Calculated properties

compound, space group, method, remark, ΔE_f [eV/atom], experiment
Ti3SnN2, P63/mmc, PET-MAD-S 1.6 (machine-learned potential), -, -1.47, -
Mg3Ca, Fm-3m, optB88-vdW, -, -0.07, -
PdNi2AgIn2, Cmmm, DFT-PBEsol, -, -0.05, -
SiSeS, P2/m, r2SCAN+D3(BJ), -, -0.55, -
ScPdAg, Cmcm, DFT-PBEsol, -, -0.62, -
Ba2Zn3, P-3m1, DFT-HSE06, doubtful: it includes the strain energy of another functional's geometry, -0.15, -
BeZnIBr3, P1, LAK, doubtful: it includes the strain energy of another functional's geometry, -1.14, -
Al2Y, I4/mmm, OFR2, -, -0.27, Al2Y (Fd-3m): formation enthalpy -160.4 kJ/mol (Calvet calorimetry)
Hf3WSe5Te3, P3m1, rev-vdW-DF2, doubtful: it includes the strain energy of another functional's geometry, -0.89, -
PbFCl-type SrFI, -, AM05, -, -3.01, -
Li2HgSiS2Se2, Fmm2, DFT-PBEsol, -, -0.80, -
Cd3Zn3Se2Te4, Cm, r2SCAN+D3(BJ), -, -0.57, -
ZrCo3B, Pm-3m, MACE-MPA-0 (machine-learned potential), -, -0.39, -
L11 PtCu, R-3m, optB88-vdW, -, -0.16, -
NbOBr2I, C2/m, HSE06+D3(BJ), -, -1.51, -
Al4Si4Te3S, Pm, rVV10, -, -0.35, -